Computed values

r²SCAN gives Ga$_{2}$Sr$_{3}$O$_{6}$ [I4/mmm, #139] an E$_{form}$ of -2.65 eV per atom.
r²SCAN predicts that the (110) surface of HfNb2Mo [Immm] has a work function φ of 3.94 eV.
r²SCAN gives Al$_{3}$CuSc$_{3}$Si$_{2}$ [P$\bar{6}$2m, #189] an average vacancy-set energy of 1.30 eV.
r²SCAN gives RbZn$_{4}$B$_{3}$O$_{9}$ [P2/c, #13] a bulk modulus B of 62 GPa.
r²SCAN gives Ga$_{3}$Fe$_{3}$Mn$_{2}$ [Pmmm, #47] a net spin moment of 1.69 μ_B/atom.
r²SCAN predicts that a neutral vacant Fe site in IrFeSc [Imma, #74] has a vacancy-induced Δμ$_{tot}$ of -2.8 μB.
r2SCAN+rVV10 predicts that Sn$_{5}$AuSe$_{4}$(110) [I4/mmm, #139] has a surface formation energy of 0.35 J/m^2.
r²SCAN predicts that MoLuO$_{4}$ [C2/c, #15] has a modulus of rigidity (G) of 77 GPa and a Young's modulus (Y) of 202 GPa.
r2SCAN+rVV10 predicts that Bi$_{2}$O$_{2}$Se [I4/mmm, #139] has an E$_{form}$ of -1.11 eV per atom. Experiment gives it a formation enthalpy of -438 kJ/mol (give or take 0.035, at 298 K, from decomposition pressures).
HSE predicts that pyrochlore Sn$_{2}$Tm$_{2}$O$_{7}$ (remark: 4f levels left out) has a calculated direct band gap of 4.56 eV and a calculated energy gap including spin-orbit interaction of 4.54 eV.
r2SCAN, from the Fermi surface gives Al$_{20}$Cr$_{2}$Pr [Fd$\bar{3}$m, #227] a mean plasma frequency of 3.04 eV.
HSE06+D3 gives Pb16O15Te [Cm] a net spin moment of 0.00 μ_B/atom.